SnPO3F (P21/c), 2D slab, 1L / vdW-DF-cx / energy of cleavage 0.5 J/m2
BaIr2Ga9 (P6/mmm), neutral V_Ir, supercell size: 24 atoms, reference: pure elements / r²SCAN / formation energy 2.3 eV
BiInS3 (Pnma) / HSE / calculated largest energy gap near the Fermi level 2.263 eV / calculated HOMO-LUMO energy gap ΔE_HL 2.263 eV; vs experimental value: BiInS3 (Pnma): band gap 1.3 eV (film, 500 nm, optical absorption)
WMoS2Te2 (P2/m), sheet, 1 layer / HSE06+D3 / mean nearest-neighbour distance 2.496 Å / out-of-plane distance between the outermost atoms 3.361 Å / unit-cell edge length a 3.314 Å / lattice parameter b 5.743 Å